{"formula": "ferrite (Fe)", "measured": "a = 2.866 Å (bcc, polycrystal, 298 K, high-purity vacuum-melted iron)", "xc": "optB86b-vdW", "unit-cell edge length a [Å]": 2.807}
{"formula": "RbCuZrSe3", "sg": "Cmcm", "measured": "a = 3.895 Å (single crystal, 293 K, single-crystal X-ray diffraction, on the paper's own axes)", "xc": "vdW-DF2", "unit-cell edge length a [Å]": 4.054, "lattice constant b [Å]": 15.503, "length of lattice vector c [Å]": 10.579}
{"formula": "MgBr2", "sg": "P-3m1", "measured": "a = 3.822, c = 6.269 Å (hexagonal)", "xc": "OFR2", "unit-cell edge length a [Å]": 3.798, "length of lattice vector c [Å]": 6.334}
{"formula": "hcp Os", "measured": "a = 2.735, c = 4.319 Å (hcp, 293 K)", "xc": "vdW-DF3-opt2", "unit-cell edge length a [Å]": 2.744, "length of lattice vector c [Å]": 4.330}
{"formula": "cubic BaTiO3", "measured": "a = 3.996 Å (cubic perovskite)", "xc": "revTPSS", "unit-cell edge length a [Å]": 3.996}
{"formula": "ε-Cu3Sn", "sg": "Cmcm", "measured": "a = 5.52, b = 47.79, c = 4.333 Å (293 K, diffraction, on the paper's own axes)", "xc": "revPBE", "unit-cell edge length a [Å]": 5.584, "lattice constant b [Å]": 49.106, "length of lattice vector c [Å]": 4.366}
{"formula": "aragonite (CaCO3)", "measured": "a = 5.74, b = 4.961, c = 7.967 Å (diffraction, on the paper's own axes)", "xc": "r²SCAN0", "unit-cell edge length a [Å]": 5.681, "lattice constant b [Å]": 4.932, "length of lattice vector c [Å]": 7.920}
{"formula": "vuorelainenite (MnV2O4)", "measured": "a = 8.52 Å (cubic spinel, 298 K)", "xc": "HSE06+D3", "remark": "D3 may have made this false", "unit-cell edge length a [Å]": 8.433}
{"formula": "AlB2-type TiB2", "sg": "P6/mmm", "measured": "a = 3.028, c = 3.228 Å", "xc": "DFT-r2SCAN", "unit-cell edge length a [Å]": 3.028, "length of lattice vector c [Å]": 3.228}
{"formula": "skutterudite EuRu4Sb12", "measured": "a = 9.282 Å (filled skutterudite)", "xc": "DFT-PBE", "unit-cell edge length a [Å]": 9.399}
{"formula": "CoSn-type RhPb", "measured": "a = 5.678, c = 4.428 Å (CoSn type, X-ray diffraction)", "xc": "BEEF-vdW", "unit-cell edge length a [Å]": 5.805, "length of lattice vector c [Å]": 4.557}
{"formula": "NaBa4Sb3O12", "sg": "Im-3m", "measured": "a = 8.221 Å (cubic)", "xc": "PBE+D3", "unit-cell edge length a [Å]": 8.329}
{"formula": "C15 HfZn2", "sg": "Fd-3m", "measured": "a = 7.32 Å (experimental value quoted from Drašner and Blažina)", "xc": "LAK", "unit-cell edge length a [Å]": 7.399}
{"formula": "HgIn2S4", "sg": "Fd-3m", "measured": "a = 10.812 Å", "xc": "BEEF-vdW", "unit-cell edge length a [Å]": 11.119}
{"formula": "α-Ta5Si3", "sg": "I4/mcm", "measured": "a = 9.88, c = 5.06 Å (β, W5Si3 type)", "xc": "SCAN", "unit-cell edge length a [Å]": 6.501, "length of lattice vector c [Å]": 11.782}
{"formula": "ThSi2", "sg": "P6/mmm", "measured": "a = 4.136, c = 4.126 Å (AlB2 type, low-temperature form)", "xc": "r²SCAN-L", "unit-cell edge length a [Å]": 4.119, "length of lattice vector c [Å]": 4.172}